crystal	space group	case	functional	remark	result	experimental value
Li$_2$Bi$_2$O$_2$SSe	P4mm, #99	-	LDA	-	volume per atom 16.2 Å³ per atom	-
ordered Sn$_{2.5}$Ge$_{0.5}$N$_4$	R$\bar{3}$m, #166	-	PBE0	-	calculated bandgap 2.15 eV	-
YNi4InAl2	R-3m	-	MACE-MPA-0 (machine-learned potential)	without LO-TO splitting	highest-frequency Γ mode without LO–TO splitting 321 cm-1	-
cubic magnesium manganite	-	-	SevenNet-0 (machine-learned potential)	-	volume per atom 11.3 Å³ per atom	MgMn2O4 (I41/amd): volume = 10.88 Å³/atom (diffraction)
BaC$_2$ (barium carbide)	C2/m, #12	-	MS2	-	calculated E$_g$^dir 2.742 eV	-
Co$_2$Ag$_3$Al$_3$	P4/mmm, #123	pressure: 2.5 GPa	LDA	-	calculated bandgap 0.00 eV	-
HfNb$_3$O$_8$	R$\bar{3}$m, #166	-2% (0001) biaxial strain	PET-OMAD-S (machine-learned potential)	-	volume per atom 10.0 Å³ per atom	-
Au$_3$Sn	Pmmn, #59	-	r2SCAN	-	enthalpy of formation -0.02 eV per atom	-
NaAgCdSeS	P3m1, #156	-1.5% uniaxial deformation along [1$\bar{1}$00]	HSE06	-	calculated bandgap 0.70 eV	-
Ru3Rh3Al2	Pmmm	-	optB88-vdW	doubtful: it includes the strain energy of another functional's geometry	enthalpy of formation -0.22 eV per atom	-
Ta$_5$W$_4$Ni	P4/mmm, #123	-	r2SCAN	-	volume per atom 16.3 Å³ per atom	-
MgIn$_2$SiN$_4$	I$\bar{4}$2m, #121	+2.4% (001) biaxial strain	HSE06	-	volume per atom 13.0 Å³ per atom	-